DFT results

1. La3Pt4Al7 (C2/m): r²SCAN+rVV10 atomic volume 19.5 Å³ per atom
2. CuAl2-type Ta<sub>2</sub>Ni: DFT-r2SCAN atomic volume 15.4 Å³ per atom [experiment: volume = 15.55 Å³/atom (diffraction)]
3. TiNbC<sub>2</sub> (No. 166): DFT-PBEsol atomic volume 10.5 Å³ per atom
4. Bi<sub>2</sub>Se<sub>2</sub>S (No. 166): vdW-DF3-opt2 atomic volume 27.8 Å³ per atom
5. Co2MnSn (Fm-3m): DFT-r2SCAN atomic volume 13.2 Å³ per atom [experiment: volume = 13.57 Å³/atom (diffraction)]
6. ordered SnTe<sub>0.25</sub>S<sub>0.75</sub> (No. 6): r²SCAN+rVV10 atomic volume 26.9 Å³ per atom
7. Sc2In2S (R-3m): DFT-r2SCAN atomic volume 22.6 Å³ per atom
8. Ti<sub>3</sub>BiTe (No. 11): DFT-r2SCAN atomic volume 21.7 Å³ per atom
9. iridium, NM calculation: r²SCAN+rVV10 atomic volume 14.1 Å³ per atom [experiment: Ir (Fm-3m): volume = 14.15 Å³/atom (diffraction)]
10. Ag2SiS3 (P21/c): r²SCAN+rVV10 atomic volume 20.9 Å³ per atom
11. FeAl<sub>3</sub>Si<sub>2</sub> (No. 60): DFT-r2SCAN atomic volume 14.2 Å³ per atom
12. Ni<sub>2</sub>Ir (No. 139): DFT-r2SCAN atomic volume 12.0 Å³ per atom
13. Pa<sub>15</sub>GeN<sub>16</sub> (No. 229): DFT-PBEsol atomic volume 14.7 Å³ per atom
14. stannite copper magnesium tin selenide: DFT-HSE06 atomic volume 24.3 Å³ per atom
15. LiAg3In (R-3m): DFT-r2SCAN atomic volume 17.7 Å³ per atom
16. Mg<sub>3</sub>In<sub>2</sub>Se<sub>6</sub> (No. 166): r²SCAN+rVV10 atomic volume 24.5 Å³ per atom
17. Nb<sub>7</sub>S<sub>8</sub> (No. 156): DFT-r2SCAN atomic volume 16.9 Å³ per atom
18. Mg<sub>2</sub>ZnSeS<sub>2</sub> (No. 36): r²SCAN+rVV10 atomic volume 22.5 Å³ per atom
19. La<sub>2</sub>Pd<sub>12</sub>Si<sub>7</sub> (No. 147): DFT-r2SCAN atomic volume 16.2 Å³ per atom
20. Cu<sub>3</sub>ZnV<sub>4</sub>O<sub>14</sub> (No. 1): r²SCAN+U atomic volume 13.3 Å³ per atom
21. Sr8Ta15SbO48 (P1): r²SCANh atomic volume 13.1 Å³ per atom
22. Ba<sub>3</sub>Ga<sub>3</sub>N<sub>5</sub> (No. 15): DFT-PBEsol atomic volume 17.0 Å³ per atom [experiment: volume = 17.38 Å³/atom (293 K, diffraction)]
23. CaW2O6 (Pnma): DFT-r2SCAN atomic volume 12.4 Å³ per atom
24. calcium metasilicate-walstromite: DFT-r2SCAN atomic volume 12.5 Å³ per atom [experiment: volume = 12.56 Å³/atom (diffraction)]